Pb2GeSi3C6 (P31m) was studied in MACE-MPA-0 (machine-learned potential), where its bulk modulus equals 182 GPa.

Within HSE06@PBE, a neutral O vacancy (site 3 of 4) in MgZn3O4 (P3m1) (32-atom cell) is found to have a calculated widest gap near the Fermi level of 1.857 eV and a calculated gap between filled and empty levels of 1.857 eV. Experiment gives Mg0.25Zn0.75O (alloy, wurtzite, P63mc) a band gap of 3.8 eV (film, 300 K, optical absorption).